First-principles data

monoclinic Ge1 Hf1 N4 Sn2 (#8), ε_[010] = +1%, uniaxial by RS-DDH → theoretical lowest direct bandgap 2.311 eV
rock-salt ZrN (#225), ε_biax = +3% in the (111) plane by r2SCAN meta-GGA → length of lattice vector a 4.642 Å, mass per unit volume 7.001 g/cm^3, ⟨dNN⟩ 2.321 Å, smallest first-neighbour distance of nitrogen 2.321 Å, longest center-to-vertex distance in the N coordination polyhedron 2.321 Å, perpendicular strain ε⊥ along the (111) normal -2.442 % [observed: unstrained ZrN (Fm-3m): a = 4.57 Å; unstrained ZrN (cubic, Fm-3m): density = 7.32 g/cm³ (293 K)]
K2AuCuSe2 (C2/m) by DSH → theoretical energy gap 3.31 eV
InGa3As3Sb (Pm) by SCAN0 → volume 25.0 A^3/atom